* NbAl3 in P4/mmm: LDA density of states within about 0.2 eV of the Fermi level 0.439 states/eV per atom, mean Fermi velocity 5.756 10⁵ m/s
* tetragonal SiZnZr2 in No. 123: optB88-vdW density of states within about 0.2 eV of the Fermi level 0.798 states/eV per atom, mean Fermi velocity 4.063 10⁵ m/s
* TaPdZn2 in P4/mmm: WC density of states within about 0.2 eV of the Fermi level 0.398 states/eV per atom, mean Fermi velocity 5.472 10⁵ m/s
* trigonal CNNb2Ta2 in No. 156, +2% (11-20) biaxial strain, out-of-plane dimension fixed: HSE12s+SOC density of states within about 0.2 eV of the Fermi level 0.338 states/eV per atom, energy relative to the unstrained cell 21.46 meV/atom, mean in-plane stress, positive in tension 12.07 GPa
* fcc copper, -2% uniaxial strain parallel to [001]: r²SCAN density of states within about 0.2 eV of the Fermi level 0.285 states/eV per atom, mean Fermi velocity 11.41 10⁵ m/s, Drude plasma energy (mean over directions) 9.281 eV, Drude plasma energy (in the basal plane) 9.293 eV, Drude plasma energy (along c) 9.257 eV, resistivity times mean free path, ρλ (mean over directions) 6.554 10⁻¹⁶ Ω m²; vs observed: unstrained Cu (Fm-3m): plasma energy = 9.3 eV (bulk, Drude parameter), plasma energy = 8.8 eV (Drude fit to optical data)
* Zr2VB4 in Immm, +2.4% biaxial strain in the (001) plane: LDA density of states within about 0.2 eV of the Fermi level 0.468 states/eV per atom, energy relative to the unstrained cell 15.54 meV/atom, mean in-plane stress, positive in tension 9.711 GPa
* tetragonal Mo2Rh in No. 139: PBEsol density of states within about 0.2 eV of the Fermi level 0.502 states/eV per atom, mean Fermi velocity 6.097 10⁵ m/s, Drude plasma energy (mean over directions) 6.470 eV, Drude plasma energy (in the basal plane) 6.795 eV, Drude plasma energy (along c) 5.767 eV, resistivity times mean free path, ρλ (mean over directions) 9.269 10⁻¹⁶ Ω m²
* tetragonal BCuRh2Sc in No. 123: r²SCAN density of states within about 0.2 eV of the Fermi level 0.310 states/eV per atom